Crystal, Space group, System, expt., Method, Atomic volume [A^3/atom]
Pd2Nb, "Immm, No. 71", -, -, r2SCAN+SOC, 15.6
orthorhombic perovskite bismuth indate, "Pna2_1, No. 33", -1.2% biaxial strain in the (001) plane, unstrained BiInO3 (Pna21): volume = 13.99 Å³/atom (diffraction), r²SCAN, 14.1
CuAlTe2 (copper aluminium ditelluride), "P-4m2, No. 115", -, -, PBEsol+D3, 26.2
SrAl2S4 (strontium thioaluminate), "I422, No. 97", -1.6% biaxial strain in the (110) plane, -, GGA-PBEsol, 22.3
Nb4Se3S5, Cm, -, -, HSE06+D3(BJ), 18.6
Co3VS4, "P-43m, No. 215", -, -, MACE-MPA-0 (machine-learned potential), 16.6
CoMnSi4, "P4/mmm, No. 123", -, -, MACE-MPA-0 (machine-learned potential), 12.8
HgAlSbTe, R3m, -, -, PET-OMAD-S+D3(BJ) (machine-learned potential), 30.4
wurtzite magnesium telluride, "P6_3mc, No. 186", -1.5% biaxial strain in the (0001) plane, unstrained MgTe (P63mc): volume = 32.42 Å³/atom (diffraction), PET-OMAD-S+D3(BJ) (machine-learned potential), 31.5
Ga4GeBi2Se, "I-42m, No. 121", -, -, r2SCAN+rVV10+SOC, 27.5
AlAsSiSe, "P3m1, No. 156", -1% uniaxial strain along [11-20], -, HSE06+D3, 24.2
PtFeSrP2, "I-4m2, No. 119", -, -, optB88-vdW, 18.1
Cu5Ge, R32, +2.4% biaxial strain in the (0001) plane, -, HSE06, 12.8
GeSn3O8, C2/m, -, -, PET-OMAD-S (machine-learned potential), 11.4
Ni3Rh, "I4/mmm, No. 139", -, -, AM05, 11.2
V2TaZrGe2, "P4mm, No. 99", -, -, r2SCAN-L, 16.0
ZnTe (zinc telluride), "P6_422, No. 181", +2.4% biaxial strain in the (11-20) plane, unstrained ZnTe (F-43m): volume = 28.08 Å³/atom (diffraction), LDA, 25.0
Pt7PdSi4, "I-42m, No. 121", -, -, HSE12, 15.2
RhTaNb2, "P4/mmm, No. 123", -, -, PET-OMat-S (machine-learned potential), 17.3
BeMgSn2Sb4, I-42m, -, -, r²SCAN, 31.2
α-plumbous oxide, -, -, volume = 19.64 Å³/atom (diffraction), r2SCAN+rVV10, 19.8
BaZnO2 (barium zinc oxide), "Cmcm, No. 63", -, BaZnO2 (P3121): volume = 17.00 Å³/atom (diffraction), GGA-PBEsol, 15.3
AlNb, "Cm, No. 8", -, -, GGA-PBEsol, 16.5
CsKCd2SPo2, Cm, -, -, r2SCANh, 37.4